ZnTi2O4 [Fd-3m] (-2% biaxial strain in the (111) plane) was studied in r2SCAN meta-GGA, where its volume equals 10.6 Å³ per atom.

Within PET-OMat-S (machine-learned potential), orthorhombic Pt₃Ir₂PdNi₆ [Pmm2] is found to have a volume of 13.1 Å³ per atom.

Within SCAN, trigonal KMoOsO₆ [P312] is found to have a volume of 15.2 Å³ per atom.

orthorhombic ZrMoSi [Pnma] was studied in DFT (PBEsol), where its volume equals 16.5 Å³ per atom.

Ti3AlN [Pm-3m] (+3% biaxial strain in the (111) plane) was studied in r2SCAN meta-GGA, where its volume equals 14.4 Å³ per atom.

BaSrTi2O6 [P4/mmm] was studied in PET-OMat-S (machine-learned potential), where its volume equals 12.7 Å³ per atom.

Within PET-MAD-S 1.6 (machine-learned potential), pyrochlore PbSnO₃ (under 6 GPa pressure) is found to have a volume of 14.4 Å³ per atom. In experiments on PbSnO3 (Fd-3m) at ambient pressure, the volume is 15.39 Å³/atom (diffraction).

Within PET-OMAD-S (machine-learned potential), rhombohedral Sc₂AsSb [R3̄m] (-0.75% isotropic strain within the (101̄0) plane) is found to have a volume of 21.8 Å³ per atom.

anti-CdI2-type Ti2O [P-3m1] (+0.5% uniaxial strain along [0001]) was studied in PET-OMat-S (machine-learned potential), where its volume equals 12.3 Å³ per atom.

tetragonal HfZrRuNi [P4mm] was studied in DFT (PBEsol), where its volume equals 16.2 Å³ per atom.

Within HSE06 hybrid DFT, NbMoAl6 [P4/mmm] (-3% uniaxial strain along [001]) is found to have a volume of 15.0 Å³ per atom.

Within DFT (PBEsol), BaTa4C6 [P4/mmm] is found to have a volume of 14.8 Å³ per atom.

Sr2NiTaO6 [Fm-3m] (no spin) was studied in r2SCAN meta-GGA, where its volume equals 12.0 Å³ per atom.

orthorhombic MnFe₆Pd [Pmm2] was studied in PET-OMat-S (machine-learned potential), where its volume equals 12.2 Å³ per atom.

Within DFT (PBEsol), AgAlGeS4 [I-4] (-1% uniaxial strain along [001]) is found to have a volume of 21.9 Å³ per atom.

tetragonal AuCu₂Ag [P4/mmm] was studied in HSE06 hybrid DFT, where its volume equals 14.8 Å³ per atom.